With r2SCAN+D4, we obtain for Cu2SiSe3 (space group Cc, No. 9) a shear modulus of elasticity of 32 GPa and a Young's modulus of elasticity of 84 GPa.
With r2SCAN+rVV10, we obtain for DyAlO3 (space group Pnma) a volumetric mass density of 7.83 g/cm³ and an energy relative to the most stable decomposition products of -26 meV/atom. Measurements on it find a density of 7.702 g/cm³ (perovskite, from unit-cell volume).
With r2SCAN meta-GGA, we obtain for Co8N (space group Fm-3m, No. 225) a net magnetic moment μ of 1.49 μ_B/atom.
With G0W0 with spin-orbit coupling, we obtain for CaFe2O4-type SrY2O4 a calculated band gap Eg of 6.05 eV. In experiments on SrY2O4 (Pnma), the band gap is 6.1 eV (vacuum-ultraviolet reflectance).
With r2SCAN meta-GGA, we obtain for Hf3ZrO (space group Cm) a calculated band gap Eg of 0.00 eV.
Calculations on SrBiFeTiO6 (space group R3, No. 146) with r2SCAN meta-GGA yield an E_form of -2.44 eV/atom.
With r2SCANh, we obtain for Ag6(TeO6)(O2) (space group P-1) a calculated lowest direct bandgap of 1.35 eV, a volumetric mass density of 6.60 g/cm³ and an energy relative to the most stable decomposition products of 28 meV/atom.
Calculations on a (001)-oriented surface of La3Ge2Cl (space group Immm, No. 71) with r2SCAN meta-GGA yield a work function φ of 2.32 eV.
With r2SCAN meta-GGA, we obtain for a (001)-oriented surface of SnAs4O12 (space group Pbcn, No. 60) a surface energy σ of 0.69 J/m2.
With perturbation theory (r2SCAN), we obtain for PbSb2Te4 (space group R-3m, No. 166) an ε∞ (AMSET input) of 31.4.
With DFT (PBEsol), we obtain for Mn2InCr3Se8 (space group R-3m, No. 166) an E_form of -0.41 eV/atom.
With r2SCAN meta-GGA, we obtain for Fe4CoAl5 (space group P4/mmm, No. 123) (no spin) a calculated band gap Eg of 0.00 eV.
Calculations on Y2AlGe3 (space group Pnma, No. 62) with r2SCAN meta-GGA yield a compression modulus of 78 GPa.
With HSE06 hybrid DFT, we obtain for V2Se3 (space group C2/m, No. 12) a calculated lowest direct bandgap of 0.35 eV.
With r2SCAN meta-GGA, we obtain for a (121)-oriented surface of Ni3Sn (space group Pmmn, No. 59) (no spin) a surface energy σ of 1.75 J/m2.
With r2SCAN meta-GGA, we obtain for a (10-11)-oriented surface of Ba4TiSn3Si12O36 (space group P312, No. 149) (remark: may be polar) a surface energy σ of 1.34 J/m2.
Calculations on Ag7Te2Br3 (space group Cmc21, No. 36) with r2SCAN meta-GGA yield a compression modulus of 35 GPa.
With r2SCAN's bands fitted to HSE06's (with spin-orbit coupling), we obtain for ZnGeAsP (space group I212121, No. 24) a bandgap of the input band structure (HSE06 with SOC) of 1.60 eV.
Calculations on pyrochlore Y2Mn2O7 with r2SCAN meta-GGA yield a phonon MFP at 50% of cumulative κL at 300 K from the Boltzmann transport equation with r2SCAN of 55.5 nm and a 4-phonon to total scattering rate ratio for heat-carrying modes (phonon BTE, r2SCAN, 300 K) of 15.8 %.
With ensemble Monte Carlo (on r2SCAN's valleys corrected by HSE06, with an input set by hand), we obtain for Ga2GeS (space group I-42d, No. 122) (bands: hse06, direction: fastest, kelvin: 300, field: 100, length: 50, height: 0.19) (remark: with an input chosen by hand) a peak electron drift velocity of 1.34 10⁷ cm/s, an applied field needed to bring electrons to 90% of their highest drift velocity of 5.1 kV/cm, a (v_peak − vd(2E_peak))/v_peak for electrons of 17 %, an electron drift velocity under an applied field of 100 kV/cm of 0.91 10⁷ cm/s, an average energy per electron in an electric field of 100 kV/cm of 0.465 eV and an average electron velocity over the first 50 nm at 100 kV/cm of 3.01 10⁷ cm/s.
With strained cells' levels (r2SCAN, without spin-orbit coupling), we obtain for BeZnGe2As4 (space group I-4, No. 82) an electron DP constant of 3.2 eV.
With r2SCAN+rVV10, we obtain for a (100)-oriented surface of La5As4Br (space group I4/m, No. 87) a work function φ of 2.88 eV.
Calculations on Ag2CdSiTe4 (space group I-4) (carriers: electrons) with HSE06 with spin-orbit coupling where it matters, at 300 K yield an n-type DOS effective mass md* at the HSE06 level of 0.12 m_0.
With r2SCAN, calibrated, we obtain for MgFeGe2O6 (space group C2/c) a ⁵⁷Fe isomer shift of 1.08 mm/s.
Calculations on a (01-12)-oriented surface of Sr3NiOs2O9 (space group P-3m1, No. 164) with r2SCAN meta-GGA yield a surface energy σ of 1.17 J/m2.
Calculations on ZnAl2S4 (space group Fd-3m, No. 227) with r2SCAN meta-GGA yield a BTE-calculated LTC along the a axis at 300 K using r2SCAN of 11.79 W/m·K, a κL along b at 300 K (r2SCAN, phonon BTE) of 11.79 W/m·K, a κL,c(300 K) from DFT (r2SCAN) + phonon BTE of 11.79 W/m·K, a phonon MFP at 50% of cumulative κL at 300 K from the Boltzmann transport equation with r2SCAN of 122.7 nm, an isotopically pure average lattice thermal conductivity at 300 K (r2SCAN, BTE) of 11.97 W/m·K and a 4-phonon to total scattering rate ratio for heat-carrying modes (phonon BTE, r2SCAN, 300 K) of 4.1 %.
Calculations on Y2Au2Sn (space group P42/mnm, No. 136) with r2SCAN meta-GGA yield a volume of 23.4 Å³ per atom.
With Meep, on r2SCAN, we obtain for Ta2N (space group P-31m) (gap: HSE06) a mask-induced best-focus difference between two pitches of 5.5 nm and a dense L/S contrast of the mask of 97.3 %.
Calculations on NaGaTe2 (space group I4/mcm, No. 140) with r2SCAN+rVV10 yield a shear modulus of elasticity of 10 GPa and a Young's modulus of elasticity of 28 GPa.
With r2SCAN+rVV10, we obtain for Sn2SeS (space group Pmc21) a κL along the highest-κ direction at 300 K (r2SCAN, BTE) of 3.13 W/m·K.
Calculations on a (11-26)-oriented surface of Li2SrAl2Sn2 (space group R-3m, No. 166) with r2SCAN meta-GGA yield a surface energy σ of 0.73 J/m2.
Calculations on Cu2MgSiSe2S2 (space group Pmn21, No. 31) with HSE06 hybrid DFT yield a net magnetic moment μ of 0.00 μ_B/atom.